Simulation summary

We ran SevenNet-0 (machine-learned potential) on Nb2W5 (R-3m) and found that its lowest optical phonon at the zone centre (negative if imaginary) is 67.87 cm⁻¹.
We ran HSE06 hybrid DFT on tetragonal SnZnCu2Se4 (#121) (remark: doubtful) and found that its calculated widest gap near the Fermi level is 0.672 eV. Experimentally, SnZnCu2Se4 (tetragonal (kesterite or stannite), I-4) has a band gap of 0.95 eV (300 K, spectroscopic ellipsometry).